DFT results

HSEsol gives Ne in P63/mmc a computed Eg of 14.82 eV. In experiments on Ne (Fm-3m), the band gap is 21.7 eV (exciton series limit in absorption and reflection). HSE06 predicts that Sc2CuIn3 in P3m1 has a computed Eg of 0.00 eV. LDA gives C28F14S2 in P-1 a computed Eg of 1.60 eV. LDA gives Sn2ZrGe3Se12 in P1 a computed Eg of 1.14 eV. r²SCAN+rVV10 predicts that Mo4Te5S3 in Cm has a computed Eg of 0.73 eV. HSE06+D3 predicts that C14H10Br2 in P21/c has a computed Eg of 4.60 eV. HSE06 predicts that Li2Al2SiS6 in Cc (on the lattice of Li2Ga2SiS6) has a computed Eg of 4.03 eV. PBEsol gives niobium arsenide (NbAs) in I41md (sheared by +1.12% between the [001] and [110] axes) a computed Eg of 0.00 eV. In experiments on unstrained NbAs (I41md), the band gap is 0 eV (a metal, no gap).